Crystal, Symmetry, Case, expt., Method, Remark, Result
Sb₃InSe₂Te₄, -, "nanosheet, +0.75% uniaxial strain in its plane, at right angles to a shortest lattice vector", -, HSE06@PBE, -, computed smallest valence-to-conduction band gap at the same k-point 1.356 eV
PZO, "I4/m, tetragonal", -, "PbZrO3 (Pbam): volume = 14.27 Å³/atom (100 K, diffraction)", MACE-MPA-0 (machine-learned potential), -, atomic volume 18.2 Å3/atom
Al₃Rh₂Pt, "Cmmm, orthorhombic", -, -, PBE, -, computed E_g 0.00 eV
WTaSe₄, "Pmmn, orthorhombic", +2% uniaxial strain along [001], -, LDA, doubtful, DOS near E_F (about ±0.4 eV) 0.463 states/eV per atom
PbZnTe2, P-4m2, on the lattice of CdZnTe2, -, HSE06, -, computed E_g 0.29 eV
AlNi₂Mn, "Fm-3m, cubic", -, -, WC, -, magnetic moment per atom 1.00 μ_B/atom
AlYN₂, "P3m1, trigonal", -, -, PET-OMat-S+D3(BJ) (machine-learned potential), -, elastic stiffness coefficient c44 21.86 GPa; Poisson's ratio ν_H in the Hill approximation 0.368; longitudinal acoustic velocity (polycrystalline average) 6.636 km/s; v_t (polycrystal) 3.034 km/s; Debye temperature (elastic) 422.2 K
Ge₅Si, "Imm2, orthorhombic", +1.5% biaxial strain in the (001) plane, -, PBEsol, -, atomic volume 22.7 Å3/atom
InAuMn₂, "P4/mmm, tetragonal", -, -, PBE, -, DOS near E_F (about ±0.4 eV) 0.564 states/eV per atom; largest on-site spin moment 3.526 Bohr magnetons
ZnMgSe₂, "P3m1, trigonal", +0.8% biaxial strain in the (0001) plane, -, PBEsol, -, strain energy 0.687 meV per atom; ⟨σ_∥⟩ (tension positive) 0.749 GPa
Ge4S3Se5, C2, -2% biaxial strain in the (001) plane, -, LDA, -, conduction-band effective mass 0.42 mₑ
ZrHfN₂, "P4/mmm, tetragonal", +0.8% biaxial strain in the (001) plane, -, PET-MAD-S 1.6 (machine-learned potential), -, atomic volume 12.1 Å3/atom
HfSnGe2O8, Cmm2, "+2.4% biaxial strain in the (010) plane, other dimensions held", -, mBJ, -, conduction-band effective mass 0.33 mₑ
PbCd3S4, R3m, -, -, PBEsol, -, computed smallest valence-to-conduction band gap at the same k-point 1.298 eV
copper thiophosphate, "Pc, monoclinic", -, -, PET-OMAD-S (machine-learned potential), -, enthalpy of formation -0.21 eV/atom
PbSiGe₂, "P-4m2, tetragonal", -1.2% uniaxial strain along [100], -, PBEsol, -, atomic volume 25.7 Å3/atom